Formula; Space group; System; Functional; Result; experiment
CdZnS2; R3m; Al_Zn defect (site 2 of 2), 1 in 8; r2SCAN; "unit cell dimension a 3.986 Å; c-axis length 39.58 Å; average distance from the dopant site to its 4 nearest neighbors 2.325 Å; lattice volume change on a per-atom basis 1.431 %"; -
Ti2CN; Pmmm; -; PBEsol; "unit cell dimension a 3.005 Å; length of lattice vector b 4.248 Å; c-axis length 9.017 Å"; -
CuFeHf2O6; R3; -; PBE; "unit cell dimension a 5.390 Å; c-axis length 14.27 Å"; -
Ag8Br2SI5; P3m1; far pair; PBEsol; "unit cell dimension a 8.799 Å; c-axis length 14.57 Å; minimum S–S separation 6.227 Å"; -
BiSbSeTe2; P1; -; PBE+D3(BJ); "unit cell dimension a 4.251 Å; length of lattice vector b 7.336 Å; c-axis length 10.17 Å"; -
Al3P2As; P3m1; Ge_Al defect (next to 4 P), 1 in 12; PBEsol; "unit cell dimension a 3.925 Å; c-axis length 9.553 Å; average distance from the dopant site to its 4 nearest neighbors 2.402 Å; lattice volume change on a per-atom basis -0.100 %"; -
CuPt-type PtAg; -; -; PBE; "unit cell dimension a 2.818 Å; c-axis length 14.31 Å; calculated density 15.34 g/cm3; mean nearest-neighbour distance 2.818 Å; closest atom–atom distance 2.818 Å"; -
Zr3Cu4Si2; P-62m; -; PBEsol; "unit cell dimension a 6.302 Å; c-axis length 3.957 Å; calculated density 7.125 g/cm3; mean nearest-neighbour distance 2.490 Å; average nearest-neighbor distance around Cu (CN = 9) 2.643 Å"; a = 6.372, c = 3.98 Å (diffraction)